| Compound | Symmetry | Functional | Bulk modulus [GPa] | experiment |
|---|---|---|---|---|
| ScFeSi | Pnma | r²SCAN+rVV10 | 113 | - |
| TmAgTe2 | P3m1 | r²SCAN+rVV10 | 51 | - |
| Rh2Pt7 | P-31m | r²SCAN | 253 | - |
| MoPd7 | C2/m | r²SCAN | 204 | - |
| Ge3AsP2 | C2/m | r²SCAN+rVV10 | 34 | - |
| CoMnO4 | Pmc2_1 | r²SCAN+U+rVV10 | 78 | - |
| ZrNbRh6 | P6_3/mmc | r²SCAN | 252 | - |
| NiZnBi | F-43m | r²SCAN | 94 | - |
| TaNb2Au | Cmmm | r²SCAN | 187 | - |
| Ag6InSb | Pmm2 | PBEsol | 102 | - |
| BaCuO2(O2) | P-1 | r²SCAN+U | 48 | - |
| Sc3SiSe2 | C2/c | r²SCAN | 84 | - |
| CoCN2 (cobalt cyanamide) | P6_3/mmc | r²SCAN | 124 | - |
| Y2MnCo2 | Cmce | r²SCAN | 76 | - |
| Gd7YNb8O32 | C2 | r²SCAN | 144 | - |
| Nd2Zr2O7 (neodymium zirconium oxide) | Fd-3m | r²SCAN | 176 | bulk modulus = 145 GPa (powder, high-pressure X-ray diffraction) |
| LiBaP | P6_3/mmc | r²SCAN+rVV10 | 43 | - |
| KAu2Bi4 | P4_2/mnm | r²SCAN+rVV10 | 55 | - |
| Hf3Sb | I-4 | r²SCAN+rVV10 | 125 | - |
| Zr3TaSi2 | Fmm2 | r²SCAN+rVV10 | 155 | - |
| pyrochlore manganese pyroantimonate | - | r²SCAN | 174 | - |
| Ta2MnFe3 | P6_3/mmc | r²SCAN | 183 | - |
| TiNiRh2 | P4/mmm | r²SCAN | 232 | - |
| Ca4CdO5 | I4/m | r²SCAN | 122 | - |